Simulation summary

Task: estimate the PBE+D3(BJ) result for LiAlTe2 (R-3m).
Answer: volume per atom 23.2 Å3/atom

Task: estimate the Stillinger-Weber (force field) result for 4H-ZnS (+3% shear deformation between [11-20] and [1-100]).
Answer: ΔE vs. the undeformed cell 1.278 meV per atom and shearing stress 0.744 GPa

Q: What does HSE06 give for a sheet of HfSe2 (+4% biaxial strain in its plane)?
A: The ionization potential is 6.36 eV.

Task: estimate the MACE-MPA-0 (machine-learned potential) result for Cu4Mg3O7 (R3m, No. 160).
Answer: Hill-averaged shear modulus GH 24.11 GPa, Young's modulus E in the Hill approximation 67.82 GPa, elastic tensor component C11 179.7 GPa, elastic tensor component C12 106.7 GPa, elastic tensor component C13 84.87 GPa and elastic tensor component C33 179.1 GPa

Task: estimate the LDA+SOC result for B2 CdAu (Pm-3m, No. 221).
Answer: density of states within about 0.2 eV of the Fermi energy 0.242 states/eV per atom and average Fermi velocity 14.90 10⁵ m/s

Task: estimate the r2SCAN result for ordered Sc0.5In0.5N (P4/mmm, No. 123) (under uniaxial strain of +1% in the [001] direction) (remark: without LO-TO splitting).
Answer: highest phonon wavenumber at q = 0 (without LO–TO splitting) 511 cm-1

In experiments on MgSiO3 (R-3), the highest zone-centre phonon is 802 cm⁻¹ (powder, 293 K, Raman spectroscopy).
Task: estimate the MACE-MPA-0 (machine-learned potential) result for MgSiO3 (C2/m, No. 12) (remark: without LO-TO splitting).
Answer: highest phonon wavenumber at q = 0 (without LO–TO splitting) 995 cm-1

Q: What does PBE give for MoSiC2 (P-4m2, No. 115)?
A: The volume per atom is 11.9 Å3/atom.

Task: estimate the PBE result for ordered Ge0.1Si0.9 (R3m, No. 160).
Answer: average electron effective mass 0.27 m_0

Task: estimate the PBEsol result for Sn2NF4I (Pmmm, No. 47).
Answer: density of states within about 0.2 eV of the Fermi energy 0.638 states/eV per atom

Task: estimate the r2SCAN result for VW3GeSi7 (Cm, No. 8).
Answer: density of states within about 0.4 eV of the Fermi energy 0.237 states/eV per atom

Q: What does PBE give for Fe10Mo2Lu (Immm, No. 71)?
A: The volume per atom is 13.1 Å3/atom.